First-principles data

| formula | symmetry | case | experiment | method | theoretical band gap [eV] |
|---|---|---|---|---|---|
| Ca$_{6}$Pt$_{5}$Au (001) surface | Immm, #71 | 14.7 Å film | - | HSE06 | 0.00 |
| CdInSbSe | - | (11$\bar{2}$0) surface slab, about 9 Å thick (on the ordered crystal's own axes), with As for the outermost Sb | - | HISS+SOC | 1.90 |
| Ba$_{2}$MgB$_{2}$S$_{6}$ (100) surface | C2/m, #12 | 5.0 Å film | - | HISS+SOC | 3.60 |
| Y$_{2}$IrGe | - | (010) surface slab, about 8 Å thick (on the ordered crystal's own axes), with Ni for the outermost Ir | - | LDA | 0.00 |
| Sr$_{2}$InAs$_{2}$ (100) surface | Cmc2$_{1}$, #36 | 4.3 Å film | - | MVS | 0.00 |
| AlSn4 | - | (001) film, about 13 Å thick | - | HSE06 | 0.00 |
| NbRhAu | I4mm | (110) surface, 4.7 Å film | - | PBEsol | 0.00 |
| KNaHg$_{2}$Br$_{6}$ (11$\bar{2}$0) surface | R$\bar{3}$, #148 | 14.2 Å film | - | HSE12+SOC | 3.89 |
| Mg2Pb3Se3Te2 | Imm2 | - | - | r2SCAN | 1.18 |
| Ni$_{2}$AgCuAl$_{6}$ | P3m1, #156 | - | - | PBEsol | 0.00 |
| Y2Ni3Cu | P63/mmc | - | - | HSE06 | 0.00 |
| CsSnS$_{3}$ | - | (110) surface slab, about 7 Å thick, with O for the outermost S | - | r2SCAN | 2.41 |
| cubic HgF$_{2}$ (110) surface | - | 9.8 Å film | - | r2SCAN | 1.61 |
| CaZrP2 | R3m | - | - | r2SCAN | 0.00 |
| KYO$_{2}$ (11$\bar{2}$0) surface | P6$_{3}$/mmc, #194 | 3.4 Å film | - | TM | 2.32 |
| Pt$_{3}$TeS$_{2}$Se$_{3}$ | Cm, #8 | ultrathin sheet, 1 layer | - | BEEF-vdW | 1.26 |
| ordered Zr$_{0.5}$Ti$_{0.5}$O$_{2}$ (100) surface | P$\bar{4}$2$_{1}$m, #113 | 7.1 Å film | bulk Zr0.5Ti0.5O2 (alloy, Pbcn): band gap = 3.65 eV (diffuse reflectance at room temperature) | GW (G₀W₀@r2SCAN) | 5.16 |
| Ca$_{2}$PtAs$_{2}$ | - | (001) surface slab, about 10 Å thick (on the ordered crystal's own axes), with Bi for the outermost As | - | LDA | 0.00 |
| K$_{2}$Au$_{2}$ZrS$_{4}$ | C222, #21 | - | - | r2SCAN50 | 4.39 |
| La$_{2}$ScZn | P4mm, #99 | - | - | N12-SX | 0.00 |
| Co5Se8 | F-43m | (001) surface, 4.8 Å film | - | HSE06 | 0.00 |
| Nb2GaC MAX phase | P63/mmc | - | - | revTPSS | 0.00 |
| ZrCoGe | P4/nmm, #129 | - | - | vdW-DF2 | 0.00 |
| Ca$_{2}$Sn$_{2}$AsP | - | (110) surface slab, about 12 Å thick, with Ba for the outermost Ca | - | HISS+SOC | 0.00 |
| LiBaBi (11$\bar{2}$0) surface | P6$_{3}$/mmc, #194 | 7.5 Å film | - | vdW-DF-cx | 0.00 |
| NaSr$_{3}$Sb$_{2}$H (100) surface | Immm, #71 | 11.8 Å film | - | HISS | 0.00 |
| Zr4Sb2AsP | P-3m1 | - | - | SOGGA | 0.00 |
| Hf2Si | P-62m | - | - | LDA | 0.00 |
| Mg$_{2}$GeO$_{4}$ | P$\bar{3}$m1, #164 | - | Mg2GeO4 (spinel, Fd-3m): optical gap = 5.1 eV (film, spectroscopic ellipsometry) | PBEsol0 | 6.25 |
| BeHg$_{4}$Se$_{3}$TeS | C2, #5 | - | - | B1WC | 0.39 |
| YNi$_{3}$Si$_{2}$ | P6/mmm, #191 | - | - | PBEsol+DMFT | 0.00 |
| ZnSnF6 | R-3 | - | - | BEEF-vdW | 4.03 |